Computed values

[rVV10] 1T-tantalum(IV) selenide, +1.6% uniaxial strain along [11-20]: density of states within about 0.2 eV of the Fermi level = 0.581 states/eV per atom, mean Fermi velocity = 4.731 10⁵ m/s, energy relative to the unstrained cell = 2.153 meV/atom, uniaxial stress, positive in tension = 1.764 GPa
[r2SCAN meta-GGA] rock-salt gallium mononitride (Fm-3m): energy relative to the wurtzite structure = 467.1 meV/atom
[PET-MAD-S 1.6 (machine-learned potential)] Ti4ZnInN2 (P-6m2), -2% uniaxial strain along [1-100]: lowest optical phonon at the zone centre (negative if imaginary) = 77.68 cm⁻¹
[DFT (PBEsol)] LaBiRuAlO6 (R3): volume = 11.5 Å³ per atom
[r²SCAN+D3(BJ)] NaAgF2 (P21/m), -1% uniaxial strain along [100]: static permittivity = 8.8
[PET-OMat-S (machine-learned potential)] Sn2Pb5Si (P3m1): volume = 38.4 Å³ per atom
[r2SCAN meta-GGA] MnPtNi4 (Cmmm), +1.5% uniaxial strain along [100]: longest distance from Pt to its first shell of neighbours = 2.621 Å, mean transverse strain = -0.530 %
[r²SCAN+D3(BJ)] Bi2Te5 (C2/m): density of states within about 0.2 eV of the Fermi level = 0.099 states/eV per atom
[DFT (PBEsol)] rock-salt ZrN (Fm-3m), -0.8% biaxial strain in the (111) plane: density of states within about 0.2 eV of the Fermi level = 0.321 states/eV per atom, mean Fermi velocity = 10.35 10⁵ m/s, energy relative to the unstrained cell = 1.899 meV/atom, mean in-plane stress, positive in tension = -3.432 GPa
[PET-OMat-S (machine-learned potential)] B2 NiMn, -0.8% uniaxial strain along [110] (remark: without LO-TO splitting): top optical phonon = 245 cm⁻¹
[DFT-LDA] Pd4GeSi (P4mm): energy of formation = -0.60 eV per atom
[r2SCAN meta-GGA] Ti2InSb3 (P-4m2): resistivity times mean free path, ρλ (along c) = 64.96 10⁻¹⁶ Ω m²
[r2SCAN meta-GGA] AgAlSe2 (P3m1): energy relative to the I-42d structure = 96.45 meV/atom
[AK13] KAlS2 (C2/c): mean electronic relative permittivity = 2.857, long-wavelength refractive index (mean over directions) = 1.690
[r²SCAN+D3(BJ)] CuC2NH2Br (P-1), +2.4% biaxial strain in the (010) plane: lattice constant a = 3.876 Å, lattice constant b = 6.683 Å, lattice constant c = 7.918 Å, density = 3.233 g/cm³, mean distance to the nearest neighbour = 1.447 Å, shortest distance from H to its first shell of neighbours = 1.083 Å [measured: CuC2NH2Br (P-1): a = 3.901, b = 6.928, c = 7.731 Å (120 K, X-ray diffraction, on the paper's own axes)]
[DFT (PBEsol)] rock-salt caesium fluoride (Fm-3m), +0.8% uniaxial strain along [001]: volume = 26.6 Å³ per atom [measured: unstrained CsF (Fm-3m): volume = 27.11 Å³/atom (diffraction)]
[PET-OMat-S (machine-learned potential)] MnFe2Co3 (P2/m): lowest optical phonon at the zone centre (negative if imaginary) = 132.6 cm⁻¹
[DFT (PBEsol)] Ag2CuSn (Imm2): transverse speed of sound in a polycrystal = 1.591 km/s, elastic Debye temperature = 209.1 K
[r2SCAN meta-GGA] IrPtSi2 (Pmn21): energy of formation = -0.77 eV per atom
[PET-OMat-S+D3(BJ) (machine-learned potential)] β-GaSe (P63/mmc), -0.75% uniaxial strain along [1-100]: volume = 24.4 Å³ per atom [measured: unstrained GaSe (P63/mmc): volume = 24.24 Å³/atom (diffraction)]
[HSE06 hybrid DFT] ZrAu (P4/nmm) (remark: doubtful: it includes the strain energy of another functional's geometry): energy of formation = -0.58 eV per atom
[HSE06 hybrid DFT] CdInAsS (R3m): volume = 27.1 Å³ per atom
[HSE06 hybrid DFT] Zr3Ir2AgAl3 (P-62m): density of states within about 0.2 eV of the Fermi level = 0.165 states/eV per atom
[r2SCAN meta-GGA] TiSiSb (P4/nmm): resistivity at 300 K = 24.0 μΩ cm